osmium(IV) sulfide (space group Pa-3) (in the FeS2 lattice) was studied in PBE, where its shear modulus (VRH average) equals 174.9 GPa, its Hill-averaged Young's modulus equals 452.8 GPa, its C11 equals 710.2 GPa, its C12 equals 194.8 GPa, its C44 equals 134.3 GPa and its Hill-averaged Poisson ratio equals 0.294.
Within CHGNet 0.3.0 (machine-learned potential), anatase titania (space group I4_1/amd) ((001)-plane biaxial strain: +1.5%) is found to have an average volume per atom of 11.8 A^3/atom. When unstrained TiO2 (I41/amd) is measured, the volume is 12.01 Å³/atom (diffraction).
Pb2HfZrO6 (space group R3m) (-0.5% uniaxial strain along [11-20]) was studied in MACE-MPA-0 (machine-learned potential), where its energy difference ΔE with respect to the unstrained lattice equals 0.206 meV/atom and its σ (uniaxial, tension positive) equals -0.886 GPa.
M'-yttrium orthotantalate (under 7.5 GPa pressure) was studied in BLYP (remark: doubtful), where its electron effective mass equals 1.77 m_e.
Within LDA, bismuth triselenide (space group Pnma) (under 6 GPa pressure) is found to have a calculated lowest direct bandgap of 0.658 eV. When Bi2Se3 (rhombohedral, R-3m) at ambient pressure is measured, the band gap is 0.3 eV (single crystal).
Cr2OSBr2 (space group Pmm2) was studied in rev-vdW-DF2, where its average volume per atom equals 20.2 A^3/atom.
Within PBE, BaCaRe2H18 (space group P-3m1) (uniaxial ε_[0001] = +3.6%, ε⊥ = 0) (remark: doubtful) is found to have an electron effective mass of 1.56 m_e.
InBP2 (space group R3m) (+2% biaxial strain in the (0001) plane, other dimensions held) was studied in PBE, where its mean nearest-neighbor separation equals 2.155 Å, its distance from indium to the closest atom in its first coordination shell equals 2.469 Å and its longest In bond length in the first coordination shell equals 2.561 Å.
Ta4WVC6 (space group P3m1) (-3.6% biaxial strain in the (0001) plane) was studied in PET-MAD-S 1.6 (machine-learned potential), where its average volume per atom equals 10.2 A^3/atom.
PbAl2HfO6 (space group P4/mmm) (under 2 GPa pressure) was studied in PBEsol, where its average volume per atom equals 10.0 A^3/atom.
GdYSb2 (space group R-3m) was studied in r2SCAN (remark: doubtful), where its average DOS within approximately ±0.2 eV of the Fermi level equals 0.108 states/eV per atom and its spin polarization near the Fermi level equals 19.04 %.
zinc silicon nitride (space group P3m1) ((0001)-plane biaxial strain: +0.75%) was studied in PBE (remark: without LO-TO splitting), where its top zone-centre optical mode equals 977 cm-1.
Si3CGe2 (space group P3m1) was studied in PBEsol, where its formation enthalpy equals 0.32 eV atom⁻¹.
Within PET-OMat-S (machine-learned potential), La2CoIn8 (space group P4/mmm) is found to have a lowest optical-branch frequency at the BZ center (negative for an imaginary mode) of 43.68 cm-1.
CoPt (space group Pm-3m) was studied in MS2 (remark: doubtful: it includes the strain energy of another functional's geometry), where its formation enthalpy equals 0.14 eV atom⁻¹. In the lab, CoPt (P4/mmm) shows a formation enthalpy of -26.8 kJ/mol, or -0.139 eV/atom (ordered).
CaHgH3 (space group R3c) was studied in r2SCAN, where its average volume per atom equals 14.5 A^3/atom.
Within PBEsol, LaFe4P12 (space group Im-3) is found to have a unit cell dimension a of 7.743 Å, a ρ_calc of 5.251 g cm⁻³, a mean nearest-neighbor separation of 2.267 Å, a distance from iron to the closest atom in its first coordination shell of 2.223 Å and a longest Fe bond length in the first coordination shell of 2.223 Å. When LaFe4P12 (Im-3) is measured, a = 7.832 Å (powder) and the density is 5.08 g/cm³ (X-ray density, X-ray diffraction).
ordered Ge0.2Si0.8C (space group I-4m2) (under biaxial strain of +2.4% in the (001) plane, other dimensions fixed) was studied in PET-OMat-S (machine-learned potential), where its energy difference ΔE with respect to the unstrained lattice equals 17.23 meV/atom and its half-trace of the in-plane stress tensor (compression negative) equals 10.23 GPa.
Ba2SbTaO6 (space group Fm-3m) was studied in LDA, where its B0 equals 153 GPa.
ordered Hf0.5Ti0.5S2 (space group P-3m1) ((0001)-plane biaxial strain: -1%) was studied in r2SCAN+D3(BJ), where its energy difference ΔE with respect to the unstrained lattice equals 2.664 meV/atom and its half-trace of the in-plane stress tensor (compression negative) equals -1.887 GPa.
Within PBE, NiCu (space group Cmmm) is found to have a mean magnitude of the group velocity on the Fermi surface of 3.347 10⁵ m/s.
CoNi3O4 (space group Cmmm) (+2% uniaxial strain parallel to [001]) was studied in PBE, where its unit cell dimension a equals 5.984 Å, its length of lattice vector b equals 8.353 Å, its c-axis lattice parameter equals 3.056 Å, its ρ_calc equals 6.502 g cm⁻³, its mean nearest-neighbor separation equals 2.086 Å and its distance from cobalt to the closest atom in its first coordination shell equals 2.079 Å.
GeSi2O6 (space group C2) was studied in PET-OMAD-S+D3(BJ) (machine-learned potential), where its average volume per atom equals 12.6 A^3/atom.
Within PET-OMat-S (machine-learned potential), CuPt-ordered In0.5Ga0.5Sb ((0001)-plane biaxial strain: +1.2%) is found to have an energy difference ΔE with respect to the unstrained lattice of 2.492 meV/atom and a half-trace of the in-plane stress tensor (compression negative) of 0.970 GPa.